Computed values

r2SCAN+rVV10 run on Pb2OF2 (P42/nmc) finished: total magnetic moment per atom = 0.00 Bohr magnetons per atom
DFT-r2SCAN run on Na2NbSbO6 (R3) finished: ρ = 4.57 g/cm^3, ΔE vs. competing phases = 44 meV/atom, cohesive energy (E_coh) = 5.04 eV atom⁻¹
DFT-PBE run on Li3AuS2 (Ibam) finished: atomic volume = 17.3 Å³/atom; vs measured: volume 17.04 Å³/atom (153 K, diffraction)
DFT-r2SCAN run on antiperovskite Ca3BiN (Pm-3m) finished: bulk modulus K = 59 GPa
DFT-r2SCAN run on TiRuTe (F-43m) finished: atomic volume = 18.9 Å³/atom
DFT-HSE06 run on KPtTe2 (C2/m) finished: calculated direct band gap = 1.40 eV
DFT-r2SCAN run on GdPdCu4 (F-43m) finished: ρ = 9.86 g/cm^3, ΔE vs. competing phases = -21 meV/atom, cohesive energy (E_coh) = 4.27 eV atom⁻¹, DOS(EF) = 0.48 per eV per atom
DFT-r2SCAN run on KIr2Sb2 (I4/mmm) finished: bulk modulus K = 47 GPa